crystal & space group & case & observed & functional & remark & result \\
\hline
Hf2W2NbN5 & Cm, no. 8 & - & - & PBEsol & - & density 13.81 g/cm³; mean distance to the nearest neighbour 2.157 Å; lattice constant a 9.843 Å; lattice constant b 4.354 Å; lattice constant c 6.985 Å; β of the conventional cell 134.5 ° \\
ordered Hg0.375Zn0.625Se & Pm, no. 6 & ε_biax = +2% in the (001) plane, all other strains zero & - & PBE & - & calculated band gap 0.00 eV \\
CdTiO2S & P4/mmm, no. 123 & - & - & RPBE & - & density of states within about 0.2 eV of the Fermi level 0.138 states/eV per atom; shear modulus (Hill average) 59.23 GPa; Young's modulus (Hill average) 150.3 GPa; elastic constant C11 337.5 GPa; elastic constant C12 109.7 GPa; elastic constant C13 33.88 GPa \\
Sn2GeTe3 & P-3m1, no. 164 & (11-20)-plane biaxial strain: +1% & - & r2SCAN & doubtful: the gap is so narrow that the bands may be crossed or inverted & calculated smallest direct gap 0.186 eV \\
MgAg6 & I4/mmm, no. 139 & under uniaxial strain of +0.5% in the [100] direction & - & EAM (force field) & - & volume 17.8 Å³ per atom \\
GaVGe2 & R3m, no. 160 & at 1 GPa & - & r2SCAN+rVV10 & - & calculated band gap 0.00 eV \\
Cu2ScN2I & I-4m2, no. 119 & - & - & PBE & - & formation energy -0.27 eV per atom \\
NaTlZn2F6 & Pmm2, no. 25 & - & - & HSE06@PBE & - & calculated smallest direct gap 5.665 eV \\
cubic AlSb & - & - & highest zone-centre phonon 319 cm⁻¹ (infrared reststrahlen reflectivity) & PBE & without LO-TO splitting & highest zone-center phonon frequency 305 cm⁻¹ \\
VNiAg & Imm2, no. 44 & - & - & PBEsol & - & density of states at the Fermi level 0.744 states/eV per atom; mean Fermi velocity 3.085 10⁵ m/s \\
ordered Sn0.5Si0.5O2 & Cmmm, no. 65 & ε_biax = -3% in the (001) plane, all other strains zero & - & PBE & - & calculated smallest direct gap 2.957 eV \\
ScYO3 & R32, no. 155 & - & ScYO3 (amorphous): band gap 6.0 eV (film) & PBE & - & calculated band gap 4.44 eV \\
ZrTi3N4 & Cmmm & - & - & PBE & - & density of states within about 0.4 eV of the Fermi level 0.418 states/eV per atom \\
HfZr2N3 & C2/m, no. 12 & C2/m ordered phase, 50% dissimilar pairs & - & PET-OMAD-S (machine-learned potential) & - & energy relative to the C2/m order with 44% unlike pairs 3.146 meV/atom \\
NbW3CrN5 & P3m1, no. 156 & (0001)-plane biaxial strain: -0.5% & - & PBEsol & - & net magnetic moment 0.05 μB per atom \\
otavite (CdCO3) & R-3c, no. 167 & (0001)-plane biaxial strain: +3% & - & CHGNet 0.3.0 (machine-learned potential) & - & energy relative to the unstrained cell 6.680 meV/atom; mean in-plane stress, positive in tension 2.883 GPa \\
Hf2ZrGeO8 & C222, no. 21 & - & - & HSE03 & - & calculated smallest direct gap 5.438 eV \\
double perovskite Cs2NaYCl6 & - & - & - & PBEsol & - & shear modulus (Hill average) 11.73 GPa; Young's modulus (Hill average) 29.76 GPa; elastic constant C11 44.11 GPa; elastic constant C12 10.13 GPa; elastic constant C44 9.12 GPa \\
PbZnSe2 & P63mc, no. 186 & - & - & HSE06@PBE & - & calculated smallest direct gap 1.650 eV \\
Pd2Ni2GeSi3 & Pm & - & - & PET-OMat-S (machine-learned potential) & - & shear modulus (Hill average) 51.83 GPa; Young's modulus (Hill average) 138.6 GPa \\
beta-tridymite SiO2 & P63/mmc & +2% biaxial strain in the (0001) plane & SiO2 (amorphous): electron mass 0.5 m_e (film, tunnelling effective mass, thermally grown thin oxide, Fowler-Nordheim tunnelling) & PBEsol & - & mean electron effective mass 0.57 electron masses \\
MgCu3O4 & Pm & - & - & PBEsol & - & density 5.205 g/cm³; mean distance to the nearest neighbour 1.913 Å; lattice constant a 5.103 Å; lattice constant b 3.259 Å; lattice constant c 5.375 Å; β of the conventional cell 95.42 ° \\
YSc2AlN4 & P1, no. 1 & P1 ordered phase, 50% dissimilar pairs & - & PBEsol & - & energy relative to the Cm order with 54% unlike pairs 13.35 meV/atom \\
TaWMoN3 & R3 & +0.75% biaxial strain in the (0001) plane & - & r2SCAN & without LO-TO splitting & highest zone-center phonon frequency 548 cm⁻¹ \\
ZnSiO3 & Pnma, no. 62 & - & - & r2SCAN & - & hole mass (harmonic mean over directions) 2.063 m_e \\
ordered ZrAs1.25P0.75 & Pm, no. 6 & - & - & PET-OMAD-S (machine-learned potential) & - & shear modulus (Hill average) 75.41 GPa; Young's modulus (Hill average) 186.8 GPa \\
anatase-type ZrO2 & I41/amd, no. 141 & (001)-plane biaxial strain: -1% & unstrained ZrO2 (P21/c): volume 11.73 Å³/atom (298 K, diffraction) & SevenNet-0 (machine-learned potential) & - & volume 14.8 Å³ per atom \\
cubic perovskite PbSnO3 & Pm-3m, no. 221 & at the lattice parameters of CaSnO3 & - & PET-OMat-S (machine-learned potential) & without LO-TO splitting & highest zone-center phonon frequency 700 cm⁻¹ \\
Ta2O5 & I4/mmm, no. 139 & - & - & PBE & - & energy relative to the Cmmm structure 107.2 meV/atom \\
Ba2ZrTiO6 & P4mm, no. 99 & under uniaxial strain of -2% in the [100] direction & - & LDA & without LO-TO splitting & highest zone-center phonon frequency 799 cm⁻¹ \\
Co5Cu & P-62m & +3.6% uniaxial strain along [1-100] & - & WC & - & net magnetic moment 1.34 μB per atom \\
CrMnPAs & P3m1, no. 156 & - & - & PBEsol & - & net magnetic moment 0.93 μB per atom \\